Simulation summary

Crystal; Space group; System; Functional; Result; experiment
Y2SiS; I41/amd; neutral S vacancy, 32-atom cell; DFT (r2SCAN); "average outward movement of the atoms coordinating the defect site 0.043 Å; maximum change in position of a host atom 0.049 Å"; -
RbAuI4O12; P1, no. 1; neutral Au self-interstitial (Au_i), 36-atom cell; hybrid DFT (HSE06); "calculated largest gap near EF 2.095 eV; calculated E_LUMO − E_HOMO 2.095 eV; net μ_spin per cell 1 Bohr magnetons; largest on-site spin moment 0.558 Bohr magnetons"; undoped RbAuI4O12 (C2): band gap = 2.5 eV
Nb6SnS8; P-3, no. 147; S-site Cl (Cl_S) (4-fold site), 1 in 24; DFT-PBEsol; ΔE_sub 0.83 eV; -
TaMo2CN2; P-6m2, no. 187; (11-20) face, 5.8 Å film; DFT-PBEsol; specific surface energy 3.20 J m-2; -